Computed values

Within DFT-r2SCAN, Co4SmB (P6/mmm) is found to have a volume of 13 A^3/atom.
Within DFT-r2SCAN, Au4La3Sr (P4/mmm) is found to have a volume of 27 A^3/atom.
GaOF (Pmmn) was studied in r2SCAN+rVV10, where its volume equals 11 A^3/atom.
Within r2SCAN+rVV10, Pt3Fr5N3 (P-62m) is found to have a volume of 31 A^3/atom.
Within DFT-r2SCAN, Ir2Mg2Ge (Immm) is found to have a volume of 17 A^3/atom.
PtRb3H5 (P4/mbm) was studied in DFT-r2SCAN, where its volume equals 20 A^3/atom.
ordered In2.5Ga0.5Sn2 (P4/mmm) was studied in DFT-r2SCAN, where its volume equals 26 A^3/atom.
GaPd4Sc2Si (Amm2) was studied in DFT-r2SCAN, where its volume equals 16 A^3/atom.
Within DFT-r2SCAN, Ru4NiSc5 (P4/mmm) is found to have a volume of 16 A^3/atom.
Within r2SCAN+U+rVV10, NiCl2·4H2O (P21/c) is found to have a volume of 10 A^3/atom. In the lab, it shows a volume of 10.10 Å³/atom (295 K, diffraction).
ScCoSn (Pnma) was studied in DFT-r2SCAN, where its volume equals 19 A^3/atom.
Within r2SCAN+U, PuAg2Cs3Cl8 (C2/m) is found to have a volume of 35 A^3/atom.
Within DFT-r2SCAN, AlFeCr2 (Immm) is found to have a volume of 12 A^3/atom.
Within r2SCAN+U, Cu3SrO4 (Pm-3n) is found to have a volume of 11 A^3/atom.
Tl3U3SnS8 (R-3m) was studied in r2SCAN+rVV10, where its volume equals 28 A^3/atom.
Within r2SCAN+rVV10, Ti2At3Cl3 (P-62m) is found to have a volume of 34 A^3/atom.
RhAlLi2O4 (C2/m) was studied in DFT-r2SCAN, where its volume equals 9 A^3/atom.
TaHSe (P-3m1) was studied in r2SCAN+rVV10, where its volume equals 15 A^3/atom.
Within r2SCAN+U, TlLa2NiO6 (P21/c) is found to have a volume of 13 A^3/atom.
Sc5Y3S8 (R-3m) was studied in DFT-r2SCAN, where its volume equals 19 A^3/atom.
Bi6In2Ca5 (Pbam) was studied in r2SCAN+rVV10, where its volume equals 32 A^3/atom.
Within DFT-r2SCAN, MgAgIn14 (P4/mmm) is found to have a volume of 25 A^3/atom.
α-caustic soda was studied in r2SCAN+rVV10, where its volume equals 10 A^3/atom. In the lab, NaOH (P21/m) shows a volume of 10.98 Å³/atom (diffraction).
C12H16N2O5 (P-1) was studied in r2SCAN+rVV10, where its volume equals 9 A^3/atom.